First-principles data

GeSe2Sn (space group Pmc21, no. 26) / r2SCAN+rVV10 / formation energy -0.34 eV per atom
C4IrSc3 (space group C2/m, no. 12) / DFT-r2SCAN / average volume per atom 11.6 Å³/atom; vs lab value: volume = 11.57 Å³/atom (diffraction)
A15 IrNb3(111) surface / DFT-r2SCAN / workfunction 3.81 eV
AlGaS4Zn (space group I-4, no. 82) / AFQMC on cohesion (with the RPA's size correction) / cohesive energy from auxiliary-field quantum Monte Carlo 3.942 eV per atom / correlation share of E_coh 36 %
Co4Fe3 (space group I4/mmm, no. 139) / DFT-r2SCAN / density 8.45 g/cm^3 / E_hull (compound itself excluded from the hull) -1 meV atom⁻¹ / atomisation energy per atom 4.89 eV per atom / D(E_F) 0.37 per eV per atom
B8 BaO / DFT-r2SCAN / average volume per atom 20.5 Å³/atom
Ca3Ge4Pt4 (space group Immm, no. 71) / derived from r2SCAN and from the RPA on formation and cohesion (on r2SCAN's orbitals) / formation energy difference (RPA − DFT) 0.104 eV per atom
AsBePSi (space group I212121, no. 24) / diffusion Monte Carlo on cohesion (with LDA's fixed nodes, against r2SCAN) / ΔE_coh (DMC − DFT) -0.12 eV per atom
Al2BiP (space group I-42d), (110) surface / r2SCAN+rVV10 / surface formation energy 0.79 J/m²
CoLa2NiO6 (space group P21/c, no. 14) / r2SCAN+U / density 7.11 g/cm^3 / E_hull (compound itself excluded from the hull) -12 meV atom⁻¹
O7Si2V2 (space group P-1, no. 2) / DFT-HSE06 / formation energy -2.81 eV per atom
B2Dy3Ir7 (space group R-3m, no. 166) / DFT-r2SCAN / formation energy -0.83 eV per atom
Al3Fe4Si (space group P4/mmm, no. 123) / DFT-r2SCAN / net spin moment 0.00 Bohr magnetons per atom
O4Ti2V (space group Imma, no. 74) / HSEsol / computed E_gap 1.80 eV
S4SiSr3(001) surface (space group Pmmm, no. 47) / DFT-r2SCAN / surface formation energy 0.01 J/m²
Sr2PbO4-type Cd2O4Sn / G0W0 from r2SCAN / lowest direct QP gap from one-shot GW starting from r2SCAN 2.20 eV / smallest vertical gap minus band gap by single-shot GW on r2SCAN orbitals 0.05 eV
Ca2FeO6Pd (space group P21/c, no. 14) / DFT-r2SCAN / shear modulus 61 GPa / Young's modulus of elasticity 164 GPa
chalcopyrite InLiS2 (space group I-42d, no. 122) / r2SCAN+rVV10 / formation energy -1.12 eV per atom
CoNb3S6 (space group P6322, no. 182) / PBEsol+DMFT at 600 K with a fixed double counting, paramagnetic / band gap of the paramagnetic state from DMFT 0.0 eV / DMFT mass enhancement 2.56 / DMFT Sommerfeld coefficient per mole of formula units 44.3 mJ/(mol K²) / DMFT instantaneous local magnetic moment 1.761 μB / long-time local moment from DMFT 1.31 μB; vs lab value: band gap = 0 eV (metallic, no gap)
CoScTe (space group F-43m, no. 216) / DFT-r2SCAN / density 7.05 g/cm^3 / E_hull (compound itself excluded from the hull) 148 meV atom⁻¹ / atomisation energy per atom 4.45 eV per atom
ThFeAl (space group Imma) / DFT-r2SCAN / highest magnetic moment on any atom 2.67 μB / magnetization 0.00 T / absolute spin polarisation at the Fermi level 0.00 % / energy change from FM to the most stable non-FM ordering -29 meV per magnetic atom
SrCa3O4 (space group Pm-3m), (310) surface / DFT-r2SCAN / surface formation energy 0.97 J/m²
Cu3Au-type Ni3Sn / DFT-r2SCAN / formation energy -0.13 eV per atom; vs lab value: Ni3Sn (P63/mmc): formation enthalpy = -93.8 kJ/mol
Ca2IN(0001) surface (space group P63/mmc, no. 194) / DFT-r2SCAN / surface formation energy 0.35 J/m²
Ga2Mn5Si (space group I4/mmm, no. 139) / DFT-r2SCAN / B_0 127 GPa
AsGaInP (space group R3m, no. 160) / AFQMC on cohesion (with the RPA's size correction) / cohesive energy from auxiliary-field quantum Monte Carlo 3.401 eV per atom / correlation share of E_coh 48 %
PSr (space group P-62m, no. 189) / DFT-HSE06 / net spin moment 0.00 Bohr magnetons per atom
Al2MgS4 (space group Fd-3m, no. 227) / DFT-r2SCAN / shear modulus 40 GPa / Young's modulus of elasticity 103 GPa
LuO3V perovskite / r2SCAN+DMFT on the frontier bands at 600 K, paramagnetic / paramagnetic band gap from DMFT on the frontier bands 1.82 eV / long-lived local moment from DMFT on the frontier bands 2 μB
Sr3NiNb2O9 (space group P-3m1), (10-12) surface / DFT-r2SCAN / surface formation energy 1.26 J/m²
H8Sc3Ta (space group I4/mmm, no. 139) / the RPA on the bulk modulus (on r2SCAN's orbitals) / random phase approximation (RPA) bulk modulus B 125.5 GPa
IrMoTi2 (space group Fm-3m, no. 225) / DFT-r2SCAN / density 10.59 g/cm^3 / E_hull (compound itself excluded from the hull) -30 meV atom⁻¹ / atomisation energy per atom 6.21 eV per atom / D(E_F) 0.94 per eV per atom